{"compound": "trigonal MoSrF6", "space_group": "P312", "system": "(11-20) in-plane biaxial strain of +1.6%", "method": "BLYP", "calculated energy band gap [eV]": 0.19}
{"compound": "orthorhombic ordered Sn0.25Si0.75", "space_group": "Cmcm", "system": "(100) in-plane biaxial strain of -0.75%", "method": "DFT-PBEsol", "longest Si bond length in the first coordination shell [angstrom]": 2.519, "out-of-plane strain normal to (100) [%]": 0.593}
{"compound": "monoclinic WSr2O5", "space_group": "C2/c", "system": "(001) in-plane biaxial strain of +2.4%", "method": "DFT (LDA)", "atomic volume [Å3/atom]": 14.6}
{"compound": "tetragonal TaSrNO2", "space_group": "P4mm", "system": "at the lattice parameters of BaTaNO2", "measured": "unstrained TaSrNO2 (tetragonal perovskite, I4/mcm): band gap = 2.1 eV (powder, diffuse reflectance)", "method": "hybrid DFT (HSE06)", "remark": "doubtful: two programs disagree under PBEsol", "calculated energy band gap [eV]": 2.78}
{"compound": "monoclinic ordered CaHf0.5Zr0.5As2", "space_group": "P2/m", "system": "at the lattice parameters of Ca2HfZrP4", "method": "DFT-PBEsol", "density of states N(E) averaged over approximately E_F ± 0.2 eV [states/eV per atom]": 0.158}
{"compound": "cubic InSnAu2", "space_group": "Fm-3m", "method": "optB88-vdW", "calculated energy band gap [eV]": 0.00}
{"compound": "monoclinic ordered Ba1.5Sr0.5Ag2Se3", "space_group": "Cm", "method": "SevenNet-0 (machine-learned potential)", "G_Hill [GPa]": 15.01, "aggregate Young's modulus Y (VRH) [GPa]": 39.74, "max. Γ phonon freq. (computed cell) [cm-1]": 145.8, "formation energy referenced to the C2/m phases of Ba2Ag2Se3 and Sr2Ag2Se3 [meV atom⁻¹]": -5.671, "ν_H": 0.324, "longitudinal wave speed c_L in a polycrystal [km s⁻¹]": 3.141}
{"compound": "wurtzite ZnS", "space_group": "P63mc", "system": "sheared by +0.75% between the [0001] and [1-100] axes", "measured": "unstrained ZnS (2H, P63mc): band gap = 3.91 eV (2 K, gap at Gamma)", "method": "DD-RSH-CAM", "calculated energy band gap [eV]": 4.14}
{"compound": "rhombohedral HgMg6Se3Te4", "space_group": "R3m", "method": "hybrid DFT (HSE06)", "atomic volume [Å3/atom]": 30.8}
{"compound": "trigonal PtTiSSe3", "space_group": "P3m1", "system": "at the lattice parameters of ZrPtSSe3", "method": "rVV10", "remark": "without LO-TO splitting", "highest optical phonon frequency at Γ [cm-1]": 275}
{"compound": "trigonal PtZrSe2Te2", "space_group": "P3m1", "system": "+0.75% strain applied along the [11-20] axis", "method": "rVV10", "lowest ω_opt(Γ) (< 0 if imaginary) [cm-1]": 27.31}
{"compound": "rock-salt ZrS", "space_group": "Fm-3m", "method": "rev-vdW-DF2", "density of states N(E) averaged over approximately E_F ± 0.2 eV [states/eV per atom]": 0.686, "Fermi-surface average of v_F [10⁵ m/s]": 8.001}
{"compound": "orthorhombic GaIn2Zn3Pd3Rh3", "space_group": "Cmm2", "method": "hybrid DFT (HSE06)", "remark": "doubtful: the cell and its end members may not have kept one structure", "formation energy referenced to the P4mm phases of RhPdZnGa and RhPdZnIn [meV atom⁻¹]": 16.78}
{"compound": "orthorhombic CuPtMo2", "space_group": "Pmm2", "method": "HSE12s", "calculated energy band gap [eV]": 0.00}
{"compound": "orthorhombic ordered Cs0.5Li0.5TaO3", "space_group": "Pmm2", "method": "DFT-PBEsol", "formation enthalpy [eV atom⁻¹]": -2.62}
{"compound": "CdIn2PbO6", "space_group": "R3", "method": "DFT-PBEsol", "C33 [GPa]": 177.0, "C44 [GPa]": 46.94, "ν_H": 0.343, "longitudinal wave speed c_L in a polycrystal [km s⁻¹]": 5.151, "isotropic aggregate V_S [km s⁻¹]": 2.516, "Debye temperature from elastic wave velocities [K]": 355.1}
{"compound": "orthorhombic CoW", "space_group": "Pmma", "method": "MACE-MPA-0 (machine-learned potential)", "atomic volume [Å3/atom]": 12.9}
{"compound": "tetragonal LaSc4", "space_group": "I4/m", "method": "vdW-DF-C09", "atomic volume [Å3/atom]": 25.5}
{"compound": "tetragonal SnAlZn2Ba", "space_group": "I4mm", "method": "DFT (r2SCAN)", "ρ × λ parallel to the c axis [10⁻¹⁶ Ω m²]": 19.52}
{"compound": "monoclinic ordered K0.5Na0.5AgC2N2", "space_group": "P2/m", "system": "under 2 GPa", "method": "PBE0", "calculated minimum direct band gap [eV]": 5.030}
{"compound": "HfSn2O6", "space_group": "P-31m", "method": "DFT-PBEsol", "total (electronic + ionic) dielectric constant": 17.4}
{"compound": "Ir4In4AlB", "space_group": "C2/m", "method": "DFT (r2SCAN)", "atomic volume [Å3/atom]": 16.8}
{"compound": "hexagonal ZnRhMg", "space_group": "P-62m", "method": "DFT-PBEsol", "calculated density [g/cm³]": 6.777, "average nearest-neighbor distance ⟨d_NN⟩ [angstrom]": 2.570, "lattice parameter a [angstrom]": 6.434, "c-axis length [angstrom]": 3.949, "⟨d⟩ from the Zn site to its 12 NNs [angstrom]": 2.801}
{"compound": "tetragonal VTiSi", "space_group": "P4/nmm", "system": "+1% strain applied along the [100] axis", "method": "hybrid DFT (HSE06)", "lowest ω_opt(Γ) (< 0 if imaginary) [cm-1]": 172.1}